{"formula": "monoclinic Bi2InSbTe6", "sg": "Pm, No. 6", "case": "2D sheet, 1-layer-thick film", "xc": "PBE+D3(BJ)", "heat of formation [eV atom⁻¹]": -0.11}
{"formula": "wurtzite zinc(II) oxide", "xc": "SevenNet-0 (machine-learned potential)", "heat of formation [eV atom⁻¹]": -1.47, "lab value": "formation enthalpy = -348 kJ/mol (298 K)"}
{"formula": "monoclinic CdBrCl", "sg": "Cm, No. 8", "xc": "PET-MAD-S 1.6+D3(BJ) (machine-learned potential)", "heat of formation [eV atom⁻¹]": -1.33}
{"formula": "As2Se3", "sg": "R-3m", "xc": "DFT-LDA", "heat of formation [eV atom⁻¹]": -0.14, "lab value": "As2Se3 (P21/c): formation enthalpy = -85.9 kJ/mol (at 298 K, by fluorine combustion calorimetry)"}
{"formula": "orthorhombic Fe8Co4Ni3Pd", "sg": "Pmm2, No. 25", "xc": "PET-OMat-S (machine-learned potential)", "heat of formation [eV atom⁻¹]": 0.00}
{"formula": "tetragonal HfGeSi4N8", "sg": "I-4, No. 82", "xc": "PW91", "remark": "doubtful: it includes the strain energy of another functional's geometry", "heat of formation [eV atom⁻¹]": -0.86}
{"formula": "rhombohedral Y4Hf3SnO14", "sg": "R-3m, No. 166", "xc": "DFT-LDA", "remark": "doubtful: it includes the strain energy of another functional's geometry", "heat of formation [eV atom⁻¹]": -3.74}
{"formula": "monoclinic In2Al8P5Sb4As", "sg": "Cm, No. 8", "xc": "DFT (r2SCAN)", "heat of formation [eV atom⁻¹]": -0.43}
{"formula": "MgHfRe2Fe2", "sg": "Pm", "xc": "rev-vdW-DF2", "remark": "doubtful: it includes the strain energy of another functional's geometry", "heat of formation [eV atom⁻¹]": -0.12}
{"formula": "cubic Hg4Te3S", "sg": "P-43m, No. 215", "xc": "PBEsol+D3(BJ)", "heat of formation [eV atom⁻¹]": -0.09}
{"formula": "orthorhombic In5P4As", "sg": "Imm2, No. 44", "xc": "DFT (PBE)", "heat of formation [eV atom⁻¹]": -0.23}
{"formula": "Si2CO2", "sg": "I-4m2", "case": "sheet, 1 layer", "xc": "r2SCAN+rVV10", "remark": "doubtful: it includes the strain energy of another functional's geometry", "heat of formation [eV atom⁻¹]": -1.72}
{"formula": "Mg3Cd5S8", "sg": "Pm", "xc": "PET-OMAD-S+D3(BJ) (machine-learned potential)", "heat of formation [eV atom⁻¹]": -0.98}
{"formula": "orthorhombic La2OSe2", "sg": "Pnma, No. 62", "xc": "SevenNet-l3i5 (machine-learned potential)", "heat of formation [eV atom⁻¹]": -2.58}
{"formula": "trigonal LaErO3", "sg": "P3m1, No. 156", "xc": "DFT (r2SCAN)", "remark": "doubtful: it includes the strain energy of another functional's geometry", "heat of formation [eV atom⁻¹]": -3.55}
{"formula": "orthorhombic Ge5Si", "sg": "Imm2, No. 44", "xc": "DFT (PBEsol)", "heat of formation [eV atom⁻¹]": 0.01}
{"formula": "3R-molybdenum(IV) sulfide", "sg": "R3m, No. 160", "xc": "PBE+D2", "remark": "doubtful: it includes the strain energy of another functional's geometry", "heat of formation [eV atom⁻¹]": -0.91, "lab value": "MoS2 (P63/mmc): formation enthalpy = -65.8 kcal/mol (298 K, crystalline, fluorine bomb calorimetry)"}
{"formula": "2H-TaS2", "sg": "P63/mmc", "case": "sheet, 1 layer", "xc": "PBE+D3(BJ)", "heat of formation [eV atom⁻¹]": -1.08}
{"formula": "trigonal GaAlP2", "sg": "P3m1, No. 156", "xc": "DFT (r2SCAN)", "remark": "doubtful: it includes the strain energy of another functional's geometry", "heat of formation [eV atom⁻¹]": -0.62}
{"formula": "orthorhombic GaAlAs2", "sg": "Pmn2_1, No. 31", "xc": "PET-MAD-S 1.6 (machine-learned potential)", "heat of formation [eV atom⁻¹]": -0.53}
{"formula": "ScHf3", "sg": "P63/mmc", "xc": "PW91", "remark": "doubtful: it includes the strain energy of another functional's geometry", "heat of formation [eV atom⁻¹]": -0.01}
{"formula": "Ti2Pt2GeSi", "sg": "R3m", "xc": "PW91", "remark": "doubtful: it includes the strain energy of another functional's geometry", "heat of formation [eV atom⁻¹]": -0.91}
{"formula": "monoclinic Mn2BiSbSe4I2", "sg": "Cm, No. 8", "xc": "MACE-MPA-0 (machine-learned potential)", "heat of formation [eV atom⁻¹]": -0.46}
{"formula": "monoclinic Al8As7Sb", "sg": "C2, No. 5", "xc": "DFT (r2SCAN)", "heat of formation [eV atom⁻¹]": -0.58}
{"formula": "Hf2P2S", "sg": "P-3m1", "xc": "revPBE", "remark": "doubtful: it includes the strain energy of another functional's geometry", "heat of formation [eV atom⁻¹]": -0.75}
{"formula": "orthorhombic lanthanum orthoantimonate (LaSbO4)", "sg": "Pbcn, No. 60", "xc": "PBE+D3", "heat of formation [eV atom⁻¹]": -2.30}
{"formula": "α-Si3N4", "sg": "P31c", "xc": "MS2", "remark": "doubtful: it includes the strain energy of another functional's geometry", "heat of formation [eV atom⁻¹]": -1.18, "lab value": "formation enthalpy = -828.9 kJ/mol (α)"}
{"formula": "trigonal HfSSe", "sg": "P3m1, No. 156", "xc": "PBE+D3(BJ)", "heat of formation [eV atom⁻¹]": -1.52}
{"formula": "triclinic Te7Se2", "sg": "P1, No. 1", "xc": "DFT (PBE)", "heat of formation [eV atom⁻¹]": 0.00}
{"formula": "Sn2AsI", "sg": "R-3m", "xc": "PET-MAD-S 1.6 (machine-learned potential)", "heat of formation [eV atom⁻¹]": -0.23}
{"formula": "cubic potassium hexachlorostannate(IV)", "xc": "DFT (r2SCAN)", "remark": "doubtful: it includes the strain energy of another functional's geometry", "heat of formation [eV atom⁻¹]": -1.72, "lab value": "formation enthalpy = -1518 kJ/mol (single crystal, 298 K)"}
{"formula": "rhombohedral NaLiTaNbO6", "sg": "R3, No. 146", "xc": "MACE-MPA-0 (machine-learned potential)", "heat of formation [eV atom⁻¹]": -2.71}